Calculated properties

| formula | space group | system | method | remark | maximum zone-center phonon frequency (no LO-TO splitting) [cm^-1] | lab value |
|---|---|---|---|---|---|---|
| SrRu$_2$BGe$_2$ | No. 123 | - | PET-OMAD-S (machine-learned potential) | without LO-TO splitting | 566 | - |
| ScTiN | No. 187 | - | HSE06 | without LO-TO splitting | 621 | - |
| Cd2Si2BiAs3 | C2 | - | PBEsol | without LO-TO splitting | 362 | - |
| RbCl$_2$F | No. 123 | [100] axis strained uniaxially by +1% | PET-MAD-S 1.6 (machine-learned potential) | without LO-TO splitting | 470 | - |
| Ca$_2$Pd$_3$Ga | No. 166 | - | PBEsol | without LO-TO splitting | 247 | - |
| Sr$_5$BaO$_6$ | No. 12 | - | r2SCAN | without LO-TO splitting | 430 | - |
| WIr$_2$Ni | No. 139 | - | SevenNet-0 (machine-learned potential) | without LO-TO splitting | 144 | - |
| stannite copper zinc tin sulphide | - | - | SevenNet-0 (machine-learned potential) | without LO-TO splitting | 296 | Cu2ZnSnS4 (I-4): highest zone-centre phonon = 352 cm⁻¹ (single crystal, polarised Raman scattering) |